formula  symmetry  system  experiment  method  result
YZr4C4O  I4/m  spin-orbit: if heavy  -  r2SCAN  ρ(300 K) for 8 nm × 8 nm wire (r2SCAN, SOC-corrected where applicable) 25.4 μΩ cm
BaMn₂VO₄(AsO₄)  Ibca, #73  -  -  r2SCAN+U  atomic volume 13.2 Å³/atom
SrZnBiH  P4/nmm, #129  -  -  HSE06  atomic volume 22.5 Å³/atom
SrMn₄Be₁₀As₁₀  C2/m, #12  -  -  r2SCAN  largest atomic magnetic moment 4.39 Bohr magnetons; magnetic polarization J 0.00 T; ferromagnetic stabilization energy relative to the lowest competing magnetic order -34 meV per magnetic atom
rock-salt niobium monocarbide  Fm3̄m, #225  -  -  r2SCAN  rms Fermi velocity 8.55 10⁵ m/s; ω_p,a 7.71 eV; ħω_p,b 7.71 eV; plasma frequency for light polarized along c 7.71 eV
(311)-oriented cubic Laves phase TaCr₂ surface  -  spin-restricted  -  r2SCAN+rVV10  surface energy 3.87 J m-2
calcium sulphate (CaSO₄)  I4₁/amd, #141  -  CaSO4 (Cmcm): highest zone-centre phonon = 1160 cm⁻¹ (Raman)  a learned potential, harmonic, on a structure that the potential relaxed and DFT didn't  minimum optical mode frequency at Γ from a machine-learning force field (MLFF, imaginary modes negative) 87 cm^-1; highest zone-centre mode wavenumber from an ML force field neglecting LO/TO splitting 1177 cm^-1; lowest phonon frequency at cell-doubling wavevectors from a machine-learning potential (negative if imaginary) 61 cm^-1; wavenumber of the largest imaginary mode from a machine-learned force field (written as negative, 0 if absent) 0 cm^-1; maximum phonon frequency (machine-learning potential) 1287 cm^-1; average phonon frequency from a machine-learning interatomic potential 509 cm^-1
MgRh₂TiO₆  R3, #146  -  -  PBEsol, quasi-harmonic to first order  mean linear thermal expansivity at 300 K calculated with the PBEsol functional 5.5 10⁻⁶/K; PBEsol mean coefficient of linear thermal expansion (CLTE) between 300 and 1000 K 7.2 10⁻⁶/K; average Grüneisen parameter at 300 K (PBEsol) 1.16; PBEsol thermal pressure coefficient at 300 K 3.46 MPa/K
Ba2HfZrO6  Fm-3m  -  -  r2SCAN, quasi-harmonic to first order  mean linear thermal expansion coefficient at 300 K from r2SCAN 5.9 10⁻⁶/K; mean α_L (r²SCAN, 300–1000 K) 6.8 10⁻⁶/K; r2SCAN Grüneisen parameter γ at 300 K 1.25; constant-volume thermal pressure coefficient at 300 K from the r2SCAN functional 2.93 MPa/K
AgCuIn₂S₄  I4̄, #82  -  -  r2SCANh  computed electronic band gap 1.15 eV
Tl₂TiO₃  Pnma, #62  -  -  r2SCAN+rVV10  atomic volume 18.6 Å³/atom
CsGaCl3  Fm-3m  -  -  r2SCAN+rVV10  shear modulus μ 13 GPa; E 33 GPa
TlIn₂S₄  Fd3̄m, #227  -  -  G0W0@r2SCAN  quasiparticle band narrowing at the Fermi energy (G₀W₀ on top of r²SCAN) -9 %; r2SCAN+G0W0 occupied QP bandwidth 7.83 eV; Z(E_F) from r2SCAN-based G0W0 0.64
ZnAu₂SiTe₄  I4̄2m, #121  -  -  r2SCAN  formation energy -0.13 eV per atom
ScHfIrPtSb₂  P3m1, #156  gap: G0W0, wavelength: 248, period: 100, width: 30, height: 150  -  Meep, on r2SCAN+rVV10 with the gap of G0W0@r2SCAN  ER of the wire-grid polarizer (WGP) at 248 nm 41.5 dB; transmission of the wire grid at 248 nm 40 %
Na₆LaSb₃  R3̄m, #166  -  -  r2SCAN  lattice thermal conductivity along the most conductive direction at 300 K (BTE, r2SCAN) 0.81 W m⁻¹ K⁻¹